{"formula": "monoclinic Sn₅Se₇", "sg": "C2/m, No. 12", "xc": "HSE06", "remark": "doubtful", "calculated band-gap energy [eV]": 0.20}
{"formula": "2H-gallium(III) phosphide", "case": "+1.5% (112̄0) biaxial strain, out-of-plane dimension fixed", "xc": "r2SCAN", "calculated band-gap energy [eV]": 1.65, "observed": "GaP (P63mc): band gap 2.19 eV (nanostructure, film, 10 K, photoluminescence excitation)"}
{"formula": "2H-tungsten diselenide", "case": "uniaxial strain ε = -3% along [112̄0]", "xc": "HSE06+D3(BJ)", "calculated band-gap energy [eV]": 1.51, "observed": "unstrained WSe2 (2H, P63/mmc): band gap 1.2 eV"}
{"formula": "BaTiS3", "sg": "P4mm", "xc": "HSE06", "calculated band-gap energy [eV]": 0.39, "observed": "BaTiS3 (hexagonal, P63cm): band gap 0.3 eV (approximate value)"}